Calculated properties

Si3Ge3N8 (Cc); WC (remark: doubtful: it includes the strain energy of another functional's geometry); ΔE_mix vs. P31c Si3N4 and P31c Ge3N4 -0.084 meV per atom
anti-Ruddlesden–Popper Ca4Bi2O; PBEsol+D3(BJ); theoretical bandgap 0.81 eV
Cu3AsS4 (P-43m), under uniaxial strain of -2% in the [110] direction; HISS; volume per atom 18.1 Å^3/atom [lab value: unstrained Cu3AsS4 (Pmn21): volume = 18.46 Å³/atom (diffraction)]
TiMnRhGe (F-43m), keeping the TiMnRhSn lattice; LDA; largest on-site spin moment 0.000 μB
alpha-MoB2 (P6/mmm); r2SCAN; lattice parameter a 3.013 Å; c 3.333 Å; D_calc 7.449 g/cm3; mean nearest-neighbour distance 1.963 Å; mean separation ⟨d⟩ between molybdenum and its 12 closest neighbors 2.409 Å [lab value: a = 3.026, c = 3.12 Å (C32, 75 at% B), density = 7.78 g/cm³ (AlB2 type, X-ray density)]
ScAlO3 (P21/m), +3% biaxial strain in the (100) plane; MACE-MPA-0 (machine-learned potential); strain-induced change in total energy 16.18 meV per atom; average in-plane normal stress (+ tensile, − compressive) 6.968 GPa
RbPtO6Br (P312); r2SCAN; formation energy -0.38 eV per atom
BaV2P2 (I4/mmm); r2SCAN; volume per atom 19.7 Å^3/atom